We ran r2SCAN on Fe2Co2Ni5 in No. 12 (remark: doubtful: it includes the strain energy of another functional's geometry) and found that its formation energy is 0.0 eV/atom.
We ran r2SCAN+rVV10 on TiTaRe3 in No. 42 (at 10 GPa) and found that its density of states within about 0.2 eV of the Fermi level is 0.544 states/eV per atom.
When CrNi5Cu2 in No. 139 is calculated with MACE-MPA-0 (machine-learned potential), the elastic constant C44 is 122.8 GPa, the Poisson's ratio (Hill average) is 0.284, the longitudinal speed of sound in a polycrystal is 5.874 km/s, the transverse speed of sound in a polycrystal is 3.228 km/s and the elastic Debye temperature is 477.4 K.
When Mg3Zn3S2Se4 in No. 156 (at 2 GPa) is calculated with HSE06, the calculated smallest direct gap is 2.989 eV and the hole mass (harmonic mean over directions) is 0.467 m_e.
We ran r2SCAN on ordered CdBe2Se1.5Te1.5 in No. 156 (+2.4% biaxial strain in the (0001) plane, other dimensions held) and found that its energy relative to the unstrained cell is 9.749 meV/atom and its mean in-plane stress, positive in tension is 2.721 GPa.
As measured, FeSe2 (Pnnm) has a volume of 16.51 Å³/atom (148 K, diffraction). When marcasite-type iron diselenide in No. 58 is calculated with MACE-MPA-0 (machine-learned potential), the volume is 16 Å³/atom.
When NbIr2Co in Cmcm is calculated with r2SCAN (remark: doubtful: it includes the strain energy of another functional's geometry), the formation energy is -0.5 eV/atom.
We ran MACE-MPA-0 (machine-learned potential) on CsHgNO3Cl2 in No. 194 (+1% biaxial strain in the (10-10) plane, other dimensions held) and found that its energy relative to the unstrained cell is -1.990 meV/atom and its mean in-plane stress, positive in tension is 0.197 GPa.
When ordered In0.6Al0.4P in No. 160 is calculated with PBEsol, the bulk modulus is 74 GPa.
We ran rSCAN on Pd2PtCd2S8 in No. 12 (remark: doubtful: it includes the strain energy of another functional's geometry) and found that its formation energy is -0.4 eV/atom.
We ran GLLB-SC on scandium thiophosphate (ScPS4) in No. 2 and found that its mean electron effective mass is 0.95 m_e.
We ran PBEsol on Cs2AuAs in No. 63 (on the lattice of Cs2AuSb) and found that its calculated band gap is 0.7 eV.
When an isolated sheet of ordered Hf0.25Zr0.25Ti0.5Se2 (+1% uniaxial strain in its plane, at right angles to a shortest lattice vector) is calculated with r2SCAN, the energy relative to the unstrained cell is 0.767 meV/atom and the uniaxial stress, positive in tension is 0.705 N/m.
In the lab, Al4CO4 (Cmc21) shows a volume of 12.46 Å³/atom (diffraction). We ran TPSS on aluminum tetraoxycarbide (Al4CO4) in No. 36 and found that its volume is 13 Å³/atom.
When Gd2Ag2In in No. 127 is calculated with PET-OMat-S (machine-learned potential), the volume is 25 Å³/atom.
When Bi4SeS2 in No. 166 is calculated with mBEEF (remark: doubtful: it includes the strain energy of another functional's geometry), the formation energy is -0.2 eV/atom.
We ran HSE06 on CaBi3Fe3TiO12 in No. 146 (on the lattice of SrBi3Fe3TiO12) and found that its net magnetic moment is 0.8 μB/atom.
When WZnAl2 in I-4m2 is calculated with optB88-vdW, the volume is 15 Å³/atom.
When KAcFeH6 in No. 156 is calculated with PET-OMat-S (machine-learned potential), the elastic constant C44 is 24.56 GPa, the Poisson's ratio (Hill average) is 0.130, the longitudinal speed of sound in a polycrystal is 3.338 km/s, the transverse speed of sound in a polycrystal is 2.177 km/s and the elastic Debye temperature is 312.5 K.
We ran HSE06 on InSbF6 in No. 12 (-3% uniaxial strain along [100]) and found that its calculated band gap is 4.1 eV.
We ran HSE06 on ordered Ga0.75Al0.25P0.25Sb0.75 in No. 25 and found that its calculated band gap is 0.8 eV.
We ran PBEsol on SiTe3 in No. 123 and found that its calculated band gap is 0.0 eV.
When Sc2BiSbO6 in No. 146 is calculated with PET-OMAD-S+D3(BJ) (machine-learned potential), the volume is 13 Å³/atom.
We ran r2SCAN on LaOs2Ga2C in No. 123 and found that its density is 11.49 g/cm³, its mean distance to the nearest neighbour is 2.347 Å, its lattice constant a is 4.139 Å, its lattice constant c is 5.659 Å and its mean distance from the Ga site to its 5 nearest neighbours is 2.582 Å.